Calculated properties

With GGA-PBEsol, we obtain for WNbC2 (space group Imm2) an electron-phonon coupling constant λ of 0.574 and an electronic mean free path at T = 300 K of 4.107 nm. With GGA-PBEsol, we obtain for barium monosilicide (space group Cmcm) (remark: doubtful) an electron-phonon coupling constant λ of 0.217 and an electronic mean free path at T = 300 K of 8.073 nm. Calculations on TiRh3 (space group Pm-3m) with GGA-PBEsol (remark: doubtful) yield an electron-phonon coupling constant λ of 0.390. With r2SCAN meta-GGA, we obtain for titanium mononitride an electron-phonon coupling constant λ of 0.761 and an electronic mean free path at T = 300 K of 3.696 nm. Calculations on rock salt lutetium monosulfide with GGA-PBEsol (remark: doubtful) yield an electron-phonon coupling constant λ of 0.726. With GGA-PBEsol, we obtain for NbRuSi (space group F-43m) (on the lattice of VRuSi) an electron-phonon coupling constant λ of 1.170 and an electronic mean free path at T = 300 K of 1.657 nm. With GGA-PBEsol, we obtain for cubic lutetium dihydride an electron-phonon coupling constant λ of 0.271 and an electronic mean free path at T = 300 K of 11.76 nm. With r2SCAN meta-GGA, we obtain for palladium (+2.25% [110]/[001] shear strain) an electron-phonon coupling constant λ of 0.402 and an electronic mean free path at T = 300 K of 7.839 nm. With GGA-PBEsol, we obtain for D022 titanium trialuminide (uniaxially strained by +2% along [110], zero transverse strain) an electron-phonon coupling constant λ of 0.172 and an electronic mean free path at T = 300 K of 13.87 nm. Calculations on iridium (pressurized to 10 GPa) with GGA-PBEsol yield an electron-phonon coupling constant λ of 0.370 and an electronic mean free path at T = 300 K of 10.18 nm. Experiment gives Ir (Fm-3m) at ambient pressure an electron–phonon coupling constant of 0.34 (by McMillan's formula). With GGA-PBEsol, we obtain for NbRe (space group Cmme) an electron-phonon coupling constant λ of 1.624 and an electronic mean free path at T = 300 K of 3.256 nm. With GGA-PBEsol, we obtain for rock salt scandium monophosphide (space group Fm-3m) an electron-phonon coupling constant λ of 0.118 and an electronic mean free path at T = 300 K of 30.55 nm. With GGA-PBEsol, we obtain for NbZn2 (space group Fd-3m) (using the ZrZn2 cell parameters) an electron-phonon coupling constant λ of 0.362 and an electronic mean free path at T = 300 K of 5.417 nm. With GGA-PBEsol, we obtain for Ag (space group Fm-3m) (at 15 GPa) an electron-phonon coupling constant λ of 0.093 and an electronic mean free path at T = 300 K of 67.58 nm. Experimentally, Ag (Fm-3m) at ambient pressure has an electron–phonon coupling constant of 0.11 (tunnelling). With r2SCAN meta-GGA, we obtain for ZrMo (space group Pm-3m) (using the TiMo cell parameters) (remark: doubtful) an electron-phonon coupling constant λ of 1.882 and an electronic mean free path at T = 300 K of 2.420 nm. Calculations on rock salt hafnium mononitride (pressurized to 4.5 GPa) with GGA-PBEsol (remark: doubtful) yield an electron-phonon coupling constant λ of 0.698. With GGA-PBEsol, we obtain for rock salt zirconium monocarbide (space group Fm-3m) (+1.12% [110]/[001] shear strain) an electron-phonon coupling constant λ of 0.173 and an electronic mean free path at T = 300 K of 22.00 nm. Calculations on potassium metal (space group Fm-3m) with r2SCAN meta-GGA yield an electron-phonon coupling constant λ of 0.092 and an electronic mean free path at T = 300 K of 71.08 nm. In experiments on K (Im-3m), the electron–phonon coupling constant is 0.13 (empirical, from tunnelling, Tc and specific heat). With GGA-PBEsol, we obtain for B2 ZrRu (space group Pm-3m) (at 4 GPa) an electron-phonon coupling constant λ of 0.171 and an electronic mean free path at T = 300 K of 31.89 nm. With GGA-PBEsol, we obtain for ZrMo2 Laves phase an electron-phonon coupling constant λ of 0.294 and an electronic mean free path at T = 300 K of 9.428 nm. With r2SCAN meta-GGA, we obtain for metallic lithium (space group Fm-3m) an electron-phonon coupling constant λ of 0.370 and an electronic mean free path at T = 300 K of 11.90 nm. In the lab, Li (phase not stated) shows an electron–phonon coupling constant of 0.41 (empirical, from tunnelling, Tc and specific heat). Calculations on Al (space group Fm-3m) with GGA-PBEsol yield an electron-phonon coupling constant λ of 0.413 and an electronic mean free path at T = 300 K of 22.74 nm. In experiments on it, the electron–phonon coupling constant is 0.38 (by McMillan's formula). Calculations on LaIn3 (space group Pm-3m) (+3% uniaxial strain along [110]) with GGA-PBEsol yield an electron-phonon coupling constant λ of 0.455 and an electronic mean free path at T = 300 K of 8.228 nm. In experiments on unstrained LaIn3 (Pm-3m), the electron–phonon coupling constant is 0.44 (by McMillan's formula, from Tc and heat capacity). Calculations on fcc calcium metal (space group Fm-3m) with r2SCAN meta-GGA (remark: doubtful) yield an electron-phonon coupling constant λ of 0.125 and an electronic mean free path at T = 300 K of 24.01 nm. With r2SCAN meta-GGA, we obtain for LiIn (space group Pm-3m) an electron-phonon coupling constant λ of 0.716 and an electronic mean free path at T = 300 K of 8.393 nm. Calculations on CaSn (space group Cmcm) with GGA-PBEsol yield an electron-phonon coupling constant λ of 0.383 and an electronic mean free path at T = 300 K of 7.673 nm. Calculations on fluorite-type scandium(II) hydride with GGA-PBEsol yield an electron-phonon coupling constant λ of 0.246 and an electronic mean free path at T = 300 K of 11.56 nm. Calculations on bcc elemental sodium with GGA-PBEsol yield an electron-phonon coupling constant λ of 0.182 and an electronic mean free path at T = 300 K of 38.89 nm. Measurements on it find an electron–phonon coupling constant of 0.16 (recommended thermodynamic lambda). With GGA-PBEsol, we obtain for rock salt tantalum monocarbide (space group Fm-3m) (pressurized to 4 GPa) an electron-phonon coupling constant λ of 0.733 and an electronic mean free path at T = 300 K of 5.025 nm. When TaC (Fm-3m) at ambient pressure is measured, the electron–phonon coupling constant is 0.62. Calculations on B19 WIr (space group Pmma) (-0.75% biaxial strain in the (001) plane) with GGA-PBEsol yield an electron-phonon coupling constant λ of 0.426 and an electronic mean free path at T = 300 K of 8.617 nm. Calculations on C15 ZrZn2 (space group Fd-3m) with GGA-PBEsol yield an electron-phonon coupling constant λ of 0.731 and an electronic mean free path at T = 300 K of 1.776 nm. With r2SCAN meta-GGA, we obtain for antiperovskite La3InN (space group Pm-3m) an electron-phonon coupling constant λ of 0.330 and an electronic mean free path at T = 300 K of 6.705 nm.